GaP by DFT (PBE) -> volume 20.9 Å³/atom [lab value: volume = 20.24 Å³/atom (diffraction)]
tetragonal ZrO2, (101) facet, 11.8 Å thick layer by HSE06@PBE -> ionization potential 8.00 eV
Al2GaP3 (space group Imm2, No. 44) by DFT (r2SCAN) -> shear modulus (Hill average) 53.40 GPa, Young's modulus (Hill average) 133.7 GPa
ordered Sn0.5Ge0.5O (space group P4/nmm, No. 129), Sn(Ge)× center, 32-site supercell by hybrid DFT (HSE06) -> calculated widest gap near the Fermi level 1.287 eV, calculated gap between filled and empty levels 1.287 eV